ordered GaAs0.4Sb0.6 (Cm), Te_Sb (site 2 of 3), 1 of 9 replaced by GGA-PBEsol → length of lattice vector a 7.353 Å, b lattice parameter 4.230 Å, c 17.30 Å, mean dopant-site bond length (CN = 4) 2.715 Å, relative change in volume per atom 0.996 %
NbSSe, sheet by GGA-PBEsol → length of lattice vector a 3.362 Å, vertical distance between the top and bottom atoms 3.225 Å
Ti4NbAl2C3 (R3m), vanadium substitutional on Ti (site 3 of 4), 6.25% V doping by GGA-PBEsol → length of lattice vector a 3.052 Å, c 48.13 Å, mean dopant-site bond length (CN = 3) 2.025 Å, relative change in volume per atom -0.846 %
LaAu2Si2 (I4/mmm) by GGA-PBE → length of lattice vector a 4.394 Å, c 10.26 Å; vs measured: a = 4.337, c = 10.18 Å (diffraction)
CaAg4Bi2 (R-3m) by GGA-PBE → length of lattice vector a 4.860 Å, c 24.47 Å
ScTaC2 (R-3m), N_C, 1 of 14 replaced by GGA-PBEsol → length of lattice vector a 3.166 Å, c 15.73 Å, mean dopant-site bond length (CN = 6) 2.253 Å, relative change in volume per atom -0.443 %
Pb2SnSe3 (P-3m1), Bi_Sn, 1 of 4 replaced by GGA-PBE → length of lattice vector a 4.387 Å, c 10.60 Å, mean dopant-site bond length (CN = 6) 3.019 Å, relative change in volume per atom 0.323 %
K2NiF4-type Sr2CrO4 by GGA-PBE → length of lattice vector a 3.808 Å, c 12.74 Å, ρ 5.235 g cm⁻³, mean nearest-neighbour distance 2.105 Å, closest atom–atom distance 1.904 Å; vs measured: a = 3.819, c = 12.505 Å (powder XRD)
BaPtP (P213), Te_P, 25% Te doping by r²SCAN → length of lattice vector a 6.724 Å, mean dopant-site bond length (CN = 3) 2.743 Å, relative change in volume per atom 7.337 %
B2 caesium chloride by GGA-PBEsol → length of lattice vector a 4.071 Å, ρ 4.144 g cm⁻³, mean nearest-neighbour distance 3.525 Å, average nearest-neighbor distance around Cl (CN = 8) 3.525 Å; vs measured: a = 4.123 Å (CsCl type, 298 K), density 3.988 g/cm³ (single crystal, 298 K)
Ni3Al4 (C2/m) by GGA-PBE → length of lattice vector a 11.40 Å, b lattice parameter 3.885 Å, c 4.809 Å, ρ 4.650 g cm⁻³, mean nearest-neighbour distance 2.420 Å, angle β between the conventional lattice vectors a and c 107.8 °
HfZrAs3Se (Cmm2), at a (110) biaxial strain of +3%, indices referred to the ordered structure's axes by LDA → length of lattice vector a 5.201 Å, b lattice parameter 5.436 Å, c 8.144 Å
ZrMoN2 (P-6m2) by GGA-PBEsol → length of lattice vector a 2.939 Å, c 5.827 Å, ρ 8.197 g cm⁻³, mean nearest-neighbour distance 2.192 Å, closest atom–atom distance 2.145 Å
Hf3Nb2C5 (C2/m), B substituting for C (site 3 of 3), 1 in 15 by r²SCAN → length of lattice vector a 5.609 Å, b lattice parameter 3.238 Å, c 13.37 Å, mean dopant-site bond length (CN = 6) 2.312 Å, relative change in volume per atom 0.617 %
ordered BaHf0.5Zr0.5O3 (P4/mmm), Sr_Ba, 1 of 8 replaced by GGA-PBE → length of lattice vector a 4.209 Å, c 8.421 Å, mean dopant-site bond length (CN = 12) 2.951 Å, relative change in volume per atom -0.492 %
GST-124 (GeSb2Te4), sheet by GGA-PBEsol → length of lattice vector a 4.190 Å, vertical distance between the top and bottom atoms 10.92 Å
LiTi3Se6 (P-3m1) by PBE+D3(BJ) → length of lattice vector a 3.514 Å, c 18.11 Å
ordered GaP0.5As0.5 (P-4m2) by GGA-PBEsol → length of lattice vector a 3.924 Å, c 11.09 Å, ρ 4.774 g cm⁻³, mean nearest-neighbour distance 2.394 Å, closest atom–atom distance 2.372 Å
ordered Mg0.625Zn0.375O (R3m), F_O (site 3 of 8), 4.17% F doping by GGA-PBEsol → length of lattice vector a 3.012 Å, c 59.07 Å, mean dopant-site bond length (CN = 6) 2.264 Å, relative change in volume per atom 1.920 %
IrCu (P-6m2) by GGA-PBEsol → length of lattice vector a 2.655 Å, c 4.275 Å
manganese(II) telluride (MnTe) (P-3m1) by GGA-PBEsol → length of lattice vector a 3.988 Å, c 6.236 Å
TiSnS4, P substituting for S (next to 1 Sn and 2 Ti) in a sheet, under -3% of biaxial strain in its plane, 1 in 24 by GGA-PBE → length of lattice vector a 3.446 Å, b lattice parameter 6.117 Å, vertical distance between the top and bottom atoms 3.426 Å, mean dopant-site bond length (CN = 3) 2.393 Å, per-atom area change ΔA/A0 0.000 %
Ge7Si5 (P3m1), Bi_Si (site 4 of 5), 1 of 15 replaced by GGA-PBE → length of lattice vector a 4.007 Å, c 19.81 Å, mean dopant-site bond length (CN = 4) 2.733 Å, relative change in volume per atom 2.718 %
ordered In1.5Ga0.5O3 (R3), Ge_Ga, 1 of 4 replaced by GGA-PBE → length of lattice vector a 5.468 Å, c 14.47 Å, mean dopant-site bond length (CN = 6) 1.980 Å, relative change in volume per atom 0.698 %